{"formula": "C₅BCl₂MnO₅", "sg": "Fdd2", "case": "external pressure of 3 GPa", "xc": "r2SCAN0", "computed bandgap [eV]": 5.96}
{"formula": "Fe₅CoRh₂ intermetallic", "sg": "I4/mmm", "case": "-1.5% biaxial strain parallel to (001)", "xc": "HISS", "computed bandgap [eV]": 0.00}
{"formula": "CsCl-type CoSi", "case": "spin polarization neglected", "xc": "HSE06", "computed bandgap [eV]": 0.00}
{"formula": "HoFe3B2", "sg": "P6/mmm", "xc": "LDA", "computed bandgap [eV]": 0.00}
{"formula": "Ti3ZrS8", "sg": "R-3m", "xc": "HSE06+D3(BJ)", "computed bandgap [eV]": 0.78}
{"formula": "ordered Ga₀.₂₅Sc₀.₂₅Al₀.₅N", "sg": "I4̄m2", "xc": "r2SCAN", "computed bandgap [eV]": 1.90}
{"formula": "hexagonal WSi2", "sg": "P6222", "case": "+0.8% uniaxial strain along [1-100]", "experiment": "WSi2 (hexagonal, P6222): band gap 0.4 eV (film, resistivity vs temperature)", "xc": "mBJ", "remark": "doubtful: the gap is so narrow that the bands may be crossed or inverted", "computed bandgap [eV]": 0.08}
{"formula": "NbO", "sg": "P4/nmm", "case": "on the lattice of VO", "experiment": "unstrained NbO (Pm-3m): band gap 0 eV (a metal, no gap)", "xc": "r2SCAN+rVV10", "computed bandgap [eV]": 0.00}
{"formula": "ordered BaSn₀.₂₅Ge₀.₇₅O₃", "sg": "P1", "case": "-2% biaxial strain parallel to (001)", "xc": "PBEsol", "computed bandgap [eV]": 2.86}
{"formula": "Ir₃Nb₃Ge₂Si", "sg": "P6̄2m", "xc": "mBEEF", "computed bandgap [eV]": 0.00}
{"formula": "ZnPbTi4N2", "sg": "P-6m2", "case": "-0.8% biaxial strain in the (0001) plane", "xc": "HSE06", "computed bandgap [eV]": 0.00}
{"formula": "guanajuatite (Bi₂Se₃)", "case": "+1.5% biaxial strain parallel to (001)", "experiment": "unstrained Bi2Se3 (tetradymite, R-3m): band gap 0.27 eV (298 K)", "xc": "HSE06", "computed bandgap [eV]": 1.41}
{"formula": "CuAsO₄", "sg": "C2/m", "xc": "MGGAC", "computed bandgap [eV]": 0.85}
{"formula": "zinc gallium fluoride (ZnGaF₅)", "sg": "Immm", "case": "uniaxial strain ∥ [100]: -3%", "xc": "PBEsol", "computed bandgap [eV]": 3.75}
{"formula": "36H-SiC", "case": "-0.75% biaxial strain parallel to (0001)", "experiment": "unstrained SiC (4H, P63mc): band gap 3.26 eV (300 K)", "xc": "GFN1-xTB (tight binding)", "computed bandgap [eV]": 2.17}
{"formula": "tin magnesium oxide (Sn₂MgO₃)", "sg": "Pmn2₁", "xc": "HSE06+D3(BJ)", "computed bandgap [eV]": 1.77}
{"formula": "K3VTe4", "sg": "I-43m", "xc": "HSE03", "computed bandgap [eV]": 1.20}
{"formula": "CN2OSe2", "sg": "P212121", "case": "at 4 GPa", "xc": "HSE06+D3(BJ)", "computed bandgap [eV]": 1.32}
{"formula": "ordered Sn₀.₂Ge₀.₄Si₀.₄", "sg": "Imm2", "case": "uniaxial strain ∥ [100]: +1.5%", "xc": "HSE06", "computed bandgap [eV]": 0.47}
{"formula": "rhombohedral MoLu₆O₁₂", "xc": "optB86b-vdW", "computed bandgap [eV]": 2.14}
{"formula": "AuCo₂InSn₄ intermetallic", "sg": "P3̄m1", "xc": "r2SCAN", "computed bandgap [eV]": 0.00}
{"formula": "CH₇F₅N₆O₂S", "sg": "P1̄", "xc": "LDA", "computed bandgap [eV]": 3.31}
{"formula": "PS", "sg": "P3̄m1", "xc": "r2SCAN", "computed bandgap [eV]": 0.32}
{"formula": "K2InBiBr6", "sg": "R3", "xc": "optB86b-vdW", "computed bandgap [eV]": 1.48}
{"formula": "KGa6", "sg": "Pm-3m", "xc": "PBEsol", "computed bandgap [eV]": 0.00}
{"formula": "scandium oxide (Sc₂O)", "sg": "P3̄m1", "xc": "HSE06", "computed bandgap [eV]": 0.00}
{"formula": "C₆H₃F₃", "sg": "C2/c", "case": "external pressure of 4.5 GPa", "xc": "rVV10", "computed bandgap [eV]": 4.04}
{"formula": "Al₅InAs₅Sb", "sg": "Cm", "case": "uniaxial strain ∥ [010]: +0.8%", "xc": "B1WC", "computed bandgap [eV]": 1.75}
{"formula": "ordered YAl₀.₂₅In₀.₇₅O₃", "sg": "P1̄", "xc": "SCAN", "computed bandgap [eV]": 3.76}
{"formula": "Ca2LuAu7P3", "sg": "I-4m2", "xc": "HSE06", "computed bandgap [eV]": 0.00}
{"formula": "C₁₄H₈Se₂", "sg": "Pbca", "case": "external pressure of 4 GPa", "xc": "HSE06+D3", "computed bandgap [eV]": 2.87}
{"formula": "MnSn₂ intermetallic", "sg": "I4/mcm", "case": "uniaxial strain ∥ [001]: +1.6%", "xc": "v2-sregTM", "computed bandgap [eV]": 0.00}